Benchmark for RbLi2(IO3)3 (P21/c)

Volume: calculated: r2SCAN meta-GGA 16.21 Å³/atom | lab: 16.21 Å³/atom (diffraction)